First-principles data

| formula | symmetry | functional | volume per atom [Å3/atom] | measured |
|---|---|---|---|---|
| monoclinic Ti<sub>5</sub>O<sub>2</sub> | C2/m, monoclinic | r2SCAN | 13 | - |
| cubic Al<sub>6</sub>Cd<sub>4</sub>O<sub>12</sub>S | I-43m, cubic | r2SCAN | 15 | - |
| tetragonal Ga<sub>2</sub>Fe<sub>6</sub>C | P4/mmm, tetragonal | r2SCAN | 12 | - |
| BaNiO3 | P6_3cm | HSEsol | 13 | BaNiO3 (P63mc): volume = 13.20 Å³/atom (diffraction) |
| MoGe2 | P6222 | r2SCAN | 15 | MoGe2 (Pnma): volume = 15.65 Å³/atom (diffraction) |
| I-copper tungsten sulfide | I-42m, tetragonal | vdW-DF-cx | 21 | - |
| orthorhombic MgLi<sub>3</sub>Ge | Cmcm, orthorhombic | r2SCAN+rVV10 | 17 | - |
| orthorhombic Cu<sub>2</sub>SiTe<sub>2</sub>S | Cmc2<sub>1</sub>, orthorhombic | r2SCAN | 23 | - |
| tetragonal Hf<sub>4</sub>MgN<sub>5</sub> | I4/m, tetragonal | PBEsol | 11 | - |
| tetragonal BeCd<sub>4</sub>Te<sub>5</sub> | I-4, tetragonal | r2SCAN+rVV10 | 32 | - |
| tetragonal BeMgSi<sub>2</sub>P<sub>4</sub> | I-4, tetragonal | r2SCAN | 19 | - |
| orthorhombic Y<sub>2</sub>SO<sub>6</sub> | P2<sub>1</sub>2<sub>1</sub>2<sub>1</sub>, orthorhombic | r2SCAN | 11 | - |